Computed values

r2SCAN meta-GGA predicts that GaBAl2N4 [Pm] (remark: doubtful: it includes the strain energy of another functional's geometry) has an energy of mixing from GaAlN2 and BAlN2 in the Pmn21 structure of 69.75 meV/atom. DFT-LDA predicts that a free-standing 2D crystal of molybdenum rhenium sulfide (MoReS₄) [Cc, no. 9] (N = 2 layers) has a work function of 4.52 eV. GGA-PBEsol gives BaPbCaWO₆ [I4̄, no. 82] a volume of 14.2 Å³/atom. GGA-PBE predicts that the (110) surface of LaPtGe [I41md] (4.6 Å film) has a density of states within about 0.2 eV of the Fermi level of 0.571 states/eV per atom. GGA-PBEsol predicts that HfTa₃Se₇O [Pmm2, no. 25] has a density of 7.934 g/cm³, a mean distance to the nearest neighbour of 2.400 Å, a lattice constant a of 3.423 Å, a lattice constant b of 8.838 Å, a lattice constant c of 8.925 Å and a mean distance from O to its 3 nearest neighbours of 2.083 Å. PBE0@PBE gives the (112̄0) face of alpha-LiAlO₂ (5.6-Å-thick slab) an electron affinity of 1.74 eV. MACE-MPA-0 (machine-learned potential) gives a neutral P vacancy (VP) (next to 1 B) in GaAl₆BP₈ [P4̄2m, no. 111] (32-atom supercell, elemental reference states) a formation energy of 2.68 eV. GGA-PBEsol gives Co incorporated on the Fe sublattice (CoFe) in tetragonal Fe₂B (on 1 of 16 sublattice sites) a substitution energy of 0.05 eV. GGA-PBEsol predicts that a thin film exposing the (110) face of SiO₂ (thickness ≈ 12 Å, Se substituted for the outermost O) has a computed band gap of 0.00 eV. HSE06@PBE predicts that the (010) face of HfSiO₄ [Cmmm, no. 65] (6.6-Å-thick slab) has an electron affinity of 4.62 eV. RPBE gives Ge₅C [Imm2, no. 44] a computed band gap of 0.00 eV. PBE+D3(BJ) predicts that a free-standing 2D crystal of 2H-CdI₂ (N = 3 layers) has a mean distance to the nearest neighbour of 3.001 Å, a height between the outermost atoms of 17.18 Å and a mean spacing of the layers of 6.853 Å. r²SCAN+SOC predicts that PbSiGe₂ [R3m, no. 160] has a density of states within about 0.2 eV of the Fermi level of 0.124 states/eV per atom. GGA-PBE gives the (100) face of ScBS₃ [I4̄m2, no. 119] (5.1-Å-thick slab) a computed band gap of 0.00 eV. GGA-PBEsol gives Al incorporated on the Si sublattice (AlSi) (10-fold site) in ZrTiGe₂Si₂ [C2, no. 5] (8.33% Al doping) a density of states within about 0.4 eV of the Fermi level of 0.372 states/eV per atom. PBE0@PBE predicts that Zr incorporated on the Sn sublattice (ZrSn) (site 1 of 2) in a sheet of Sn₃Se₂S₄ (on 1 of 12 sublattice sites) has a computed widest gap near the Fermi level of 2.536 eV and a computed gap between filled and empty levels of 2.536 eV. HSE06@PBE gives the (110) face of thortveitite-type Cd₂As₂O₇ (5.6-Å-thick slab) a computed band gap of 3.63 eV. GGA-PBEsol predicts that Cu3Ti-type Cu₃Sn has a lattice constant a of 4.259 Å, a lattice constant b of 5.435 Å, a lattice constant c of 4.787 Å, a density of 9.270 g/cm³, a mean distance to the nearest neighbour of 2.599 Å and a shortest distance between two atoms of 2.567 Å. When it is measured, a = 4.32, b = 5.49, c = 4.74 Å (diffraction, on the paper's own axes) and the density is 8.9 g/cm³ (orthorhombic Cu3Ti type). GGA-PBE predicts that the (0001) face of C40 TaGe₂ (11.2-Å-thick slab) has a density of states within about 0.2 eV of the Fermi level of 0.700 states/eV per atom. GGA-PBE gives the (112̄0) face of ordered CdS₀.₂Te₀.₈ [R3m, no. 160] (8.9-Å-thick slab) an ionization potential of 4.99 eV. GGA-PBE gives Mg3Hg3SeS5 [Cm] an energy of mixing from MgHgS2 and MgHgSe2 in the R3m structure of 7.641 meV/atom and a hole mass (harmonic mean over directions) of 0.266 m_e. GGA-PBE gives ordered BaSe₀.₇₅S₀.₂₅ [Pm3̄m, no. 221] a longitudinal speed of sound in a polycrystal of 3.752 km/s, a transverse speed of sound in a polycrystal of 2.155 km/s and an elastic Debye temperature of 215.8 K. PET-OMAD-S (machine-learned potential) predicts that the (010) face of ordered Ga₀.₅Al₀.₅N [Cm, no. 8] (4.8-Å-thick slab) has a surface energy of 2.15 J/m2. GGA-PBEsol predicts that neutral H at an interstitial site (Hᵢ) in aluminum antimonide (AlSb) [P3m1, no. 156] (36-atom simulation cell, +0.8% equibiaxial strain parallel to (0001)) has a computed widest gap near the Fermi level of 0.692 eV and a computed gap between filled and empty levels of 0.000 eV. In the lab, undoped AlSb (F-43m) shows a band gap of 1.6 eV (300 K). DFT-LDA predicts that a neutral O vacancy (VO) (next to 3 In and 1 Zn) in indium gallium zinc oxide (InGaZnO₄) [R3m, no. 160] (28-atom supercell, elemental reference states) (remark: doubtful: it includes the strain energy of another functional's geometry) has a formation energy of 4.63 eV. HSE06 hybrid DFT gives the (100) surface of GeSc2Te4 [I-4m2] (8.7 Å film) a computed smallest direct gap of 1.157 eV. PBE+D3(BJ) gives Sb incorporated on the Ta sublattice (SbTa) in TaWS₂Se₂ [P3m1, no. 156] (on 1 of 4 sublattice sites) a lattice constant a of 3.325 Å, a lattice constant c of 12.42 Å, a mean distance from the doped site to its 6 nearest neighbours of 2.676 Å and a change in volume per atom of 2.739 %. GGA-PBEsol predicts that Zn substituting for In in InGa3As4 [Amm2] (1 in 4) has a computed gap between filled and empty levels of 0.000 eV. PET-OMat-S+D3(BJ) (machine-learned potential) predicts that skippenite (Bi2Se2Te) [R-3m] has a formation energy of -0.31 eV/atom. Measurements on it find a formation enthalpy of -128 kJ/mol. DFT-LDA gives a sheet of 1T-SnSe2 [P-3m1] (1 layer) a computed band gap of 0.69 eV. As measured, bulk SnSe2 (P-3m1) has a band gap of 1.31 eV (indirect absorption edge at 5-300 K). PBE+D3(BJ) predicts that 6R-CaSi₂ (remark: doubtful: it includes the strain energy of another functional's geometry) has a formation energy of -0.43 eV/atom. When it is measured, the formation enthalpy is -151 kJ/mol (C12, 298 K). GGA-PBE predicts that Se incorporated on the N sublattice (SeN) (site 1 of 4) in In₂AlN₂As [Pm, no. 6] (25% Se doping) has a density of states within about 0.4 eV of the Fermi level of 0.191 states/eV per atom.